Simulation summary

When fluorite-type Ga2Au is calculated with DFT-PBEsol, the DOS within ~0.2 eV of E_F is 0.309 states/eV per atom, the avg. Fermi velocity v_F is 11.25 10⁵ m/s, the Voigt–Reuss–Hill shear modulus is 19.76 GPa, the polycrystalline Young's modulus (Hill) is 55.16 GPa, the C11 is 104.9 GPa and the C12 is 80.10 GPa. We ran DFT (LDA) on MoSeTe (P-6m2) and found that its lowest optical-branch frequency at the BZ center (negative for an imaginary mode) is 28.79 cm^-1. When ordered Sc0.5In0.5N (#156) (pressure: 5 GPa) is calculated with DFT-PBE, the volume per atom is 14.7 Å^3/atom. When CsCl-type TlBr (Pm-3m) is calculated with DFT-PBE, the volume per atom is 33.2 Å^3/atom. Experimentally, it has a volume of 31.52 Å³/atom (diffraction). We ran rSCAN on ordered PdSi0.25Ge0.75 (#6) (remark: doubtful: it includes the strain energy of another functional's geometry) and found that its ΔH_f is -0.44 eV atom⁻¹. When CsPbCl3 (Pnma) (on the lattice of CsPbBr3) is calculated with PBE0@PBE, the calculated energy gap is 4.98 eV. We ran DFT-PBEsol on ThCr2Si2-type Pd2BaAs2 (in the BaCu2As2 lattice) and found that its electronic density of states at the Fermi level N(E_F) is 0.723 states/eV per atom. We ran DFT-PBE on ordered Ta0.5Nb0.5As0.25P0.75 (#25) (under uniaxial strain of +1.2% in the [100] direction) (remark: doubtful: the k-mesh, or the interpolation on it, may be too coarse) and found that its DOS within ~0.2 eV of E_F is 0.123 states/eV per atom. We ran MACE-MPA-0 (machine-learned potential) on Sn2Cu3Ni3 (#160) (pressure: 4.5 GPa) and found that its volume per atom is 13.2 Å^3/atom. When InNaCl4 (#166) is calculated with PET-MAD-S 1.6 (machine-learned potential), the ΔH_f is -1.45 eV atom⁻¹. When IrCo5 (C2/m) is calculated with DFT (LDA), the total magnetic moment per atom is 1.19 Bohr magnetons per atom. When Mg3Cd2O5 (I4/mmm) (+2.4% biaxial strain in the (100) plane, other dimensions held) is calculated with DFT-PBEsol, the strain energy per atom is 12.84 meV/atom and the ⟨σ_∥⟩ (tension positive) is 7.586 GPa. When AgLi3H8N4 (I-4) (+1.5% biaxial strain in the (001) plane) is calculated with revTPSS (remark: doubtful), the hole effective mass m_h* harmonically averaged over directions is 2.551 m0. When SnHfO4 (#164) is calculated with PBE+D3(BJ), the calculated E_g^dir is 2.438 eV. When NiCu (P-6m2) is calculated with DFT-r2SCAN, the electronic density of states at the Fermi level N(E_F) is 0.696 states/eV per atom. We ran DFT-PBE on CuPt-ordered Ga0.5Al0.5As (#160) (under uniaxial strain of +3% in the [1-100] direction, other dimensions fixed) and found that its average nearest-neighbor distance is 2.503 Å, its shortest bond length from Ga to its first coordination sphere is 2.513 Å and its longest Ga bond length in the first coordination shell is 2.544 Å. When PdCoFe (#156) (under uniaxial strain of -2% in the [0001] direction) is calculated with DFT-PBEsol, the DOS within ~0.2 eV of E_F is 1.156 states/eV per atom, the avg. Fermi velocity v_F is 2.485 10⁵ m/s, the spin polarization P close to the Fermi level is -70.97 %, the maximum spin magnetic moment on a single atom is 2.717 μB, the strain energy per atom is 3.253 meV/atom and the σ_uniaxial (tensile > 0) is -4.175 GPa. We ran BLYP on PbZrBa2O6 (#123) and found that its ΔH_f is -2.64 eV atom⁻¹. When Li3CuF6 (P21/c) is calculated with DFT-PBE, the density ρ is 3.280 g/cm3, the average nearest-neighbor distance is 1.936 Å, the a-axis length is 5.047 Å, the unit cell dimension b is 5.151 Å, the length of lattice vector c is 9.199 Å and the angle β between the conventional lattice vectors a and c is 122.9 deg. We ran PBE+D3(BJ) on GaAuBa2Cl8 (#99) and found that its volume per atom is 27.2 Å^3/atom. When AlGa5N6 (#146) (under biaxial strain of -2.4% in the (0001) plane, other dimensions fixed) is calculated with r²SCAN+rVV10, the hole effective mass m_h* harmonically averaged over directions is 0.566 m0, the strain energy per atom is 21.94 meV/atom and the ⟨σ_∥⟩ (tension positive) is -13.50 GPa. We ran DFT-r2SCAN on ordered In0.8Al0.2P0.2As0.8 (#8) (biaxial ε_∥ = -3%, (010) plane) and found that its longest As bond length in the first coordination shell is 2.610 Å and its strain perpendicular to the (010) plane is 2.235 %. When CdS (P63mc) (+3.6% shear strain between [11-20] and [1-100]) is calculated with HSE06@PBE, the calculated energy gap is 1.86 eV. When unstrained CdS (phase not stated) is measured, the band gap is 2.4 eV (bulk macrocrystals). We ran DFT-PBEsol on PtPdNi2Ge4 (Pm) (+1.5% biaxial strain in the (001) plane) and found that its longest Pt bond length in the first coordination shell is 2.933 Å and its strain perpendicular to the (001) plane is -1.815 %.